First-principles data

crystal	symmetry	case	theory	remark	volume [Å³/atom]	lab value
Na2TaSbO6	Fm-3m	at 12 GPa	PBEsol	-	11.5	-
ordered Ta0.25Nb0.75SSe	P3m1	-	PBE+D3(BJ)	-	20.0	-
LaYAl2O6	R32	uniaxially strained by +1.2% along [11-20]	PET-MAD-S 1.6+D3(BJ) (machine-learned potential)	-	10.5	-
1T-hafnium(IV) selenide	P-3m1	-	LDA	-	23.3	-
PdPtF6	R-3	-	PET-OMat-S (machine-learned potential)	-	13.9	volume 13.11 Å³/atom (diffraction)
CuBiBr2I2	P2/m	at 4.5 GPa	PET-OMAD-S+D3(BJ) (machine-learned potential)	-	25.9	-
rhombohedral tetraaluminium tricarbide	R-3m	uniaxially strained by +2% along [0001]	PBEsol	-	11.7	unstrained Al4C3 (R-3m): volume 11.42 Å³/atom (diffraction)
TiTaRuCo	F-43m	at 2 GPa	optB86b-vdW	doubtful	14.3	-